compound & space group & case & theory & remark & result & lab value \\
\hline
Sc4AuAg3 & P4/mmm & - & r2SCAN+SOC & - & volume 20 Å³ per atom & - \\
ZrOsGa & P-62m & - & DFT (PBEsol) & - & bulk modulus B 205 GPa & - \\
Lu2B & Fm-3m & - & hybrid DFT (HSE06) & - & density of states within about 0.2 eV of the Fermi energy 0.265 states/eV per atom; mean carrier speed at the Fermi energy 6.752 10⁵ m/s & - \\
Hf4CoP & I422 & - & DFT (PBEsol) & without LO-TO splitting & highest Γ-point phonon frequency 349 cm-1 & - \\
stannite-type Cu2CdGeTe4 & - & pressurized to 2 GPa & DFT-LDA & without LO-TO splitting & highest Γ-point phonon frequency 234 cm-1 & - \\
Ti4AuIn3 & P4/mmm & same cell size and shape as Zr4AuIn3 & hybrid DFT (HSE06) & - & density of states within about 0.2 eV of the Fermi energy 0.654 states/eV per atom & - \\
CuTl3P2Te2 & P-4m2 & - & hybrid DFT (HSE06) & doubtful: the run may have ended in a false, metastable or unconverged electronic or spin state & computed energy band gap 0.2 eV & - \\
delafossite AgGaO2 & R-3m & [1-100]–[11-20] shear strain: +2.25% & PET-OMat-S (machine-learned potential) & - & strain energy Es 1.359 meV per atom; shear stress 1.551 GPa & - \\
Zr2Ti2PbSn & I4mm & - & MACE-MPA-0 (machine-learned potential) & without LO-TO splitting & highest Γ-point phonon frequency 231 cm-1 & - \\
KLiMgSe2 & I-4m2 & - & DFT (PBEsol) & - & lowest optical phonon frequency at Γ (imaginary shown as negative) 61.13 cm-1; average high-frequency dielectric constant 4.361; c-axis phonon thermal conductivity κph at T = 300 K 0.721 W/m-K; directionally averaged long-wavelength refractive index 2.088; optical anisotropy Δn (ne − no) -0.074 & - \\
TaNb3Se2 & P4mm & biaxially strained by +3% in the (001) plane & vdW-DF3-opt2 & - & volume 19 Å³ per atom & - \\
Y2OH4 & R-3m & - & r2SCAN-L & - & mh* (harmonic average over directions) 0.144 m₀ & - \\
Mg2Pd3As & C2/m & - & SOGGA11 & - & computed energy band gap 0.0 eV & - \\
BaLaZn2Si2 & P-3m1 & (0001) in-plane biaxial strain of +2%, no out-of-plane cell relaxation & DFT (PBEsol) & - & lowest optical phonon frequency at Γ (imaginary shown as negative) 68.53 cm-1 & - \\
GaAl3PSb3 & Cm & - & rMS-RPBEl & - & volume 27 Å³ per atom & - \\
InAlP2 & P3m1 & -1.5% biaxial strain in the (0001) plane & hybrid DFT (HSE06) & - & computed direct gap Eg,dir 2.418 eV & Al0.5In0.5P (alloy, F-43m): smallest direct gap 2.61 eV (film, 6e+17 carriers per cm³, p-type cladding layer in laser structure, photoreflectance) \\
ScInS2 & R-3m & - & DFT-LDA & - & conduction-band effective mass 0.90 m₀ & - \\
L12 Pt3Ag & - & uniaxially strained by +1.6% along [001], zero transverse strain & v2-sregTM & doubtful & density of states within about 0.2 eV of the Fermi energy 0.937 states/eV per atom & - \\
CaNiLiGa & R3m & - & hybrid DFT (HSE06) & without LO-TO splitting & highest Γ-point phonon frequency 403 cm-1 & - \\
SrCu2GeSi & I4mm & - & DFT (PBEsol) & - & density of states within about 0.2 eV of the Fermi energy 0.315 states/eV per atom; Hill-averaged shear modulus GH 52.89 GPa; Hill Young's modulus EH 132.4 GPa; C11 173.3 GPa; C12 30.04 GPa; C13 59.98 GPa & - \\
K2NaI3 & Immm & - & DFT (r2SCAN) & - & formation energy -1.7 eV/atom & - \\
Au2CdSiSe3Te & Cm & - & PBEsol+SOC & doubtful: the gap is so narrow that the bands may be crossed or inverted & computed energy band gap 0.0 eV & - \\
B1 SrO & - & - & DFT (r2SCAN) & - & unit cell dimension a 5.169 Å; ρ 4.982 g/cm3; mean nearest-neighbour distance 2.585 Å; mean interatomic distance between strontium and its 6 nearest neighbouring atoms 2.585 Å & a = 5.16 Å (powder, X-ray diffraction), density 5.1 g/cm³ (rock-salt) \\
La4C4S3O & Cm & - & r2SCAN+D3(BJ) & doubtful: it includes the strain energy of another functional's geometry & mixing enthalpy with respect to C2/m LaCO and C2/m LaCS 47.50 meV per atom & - \\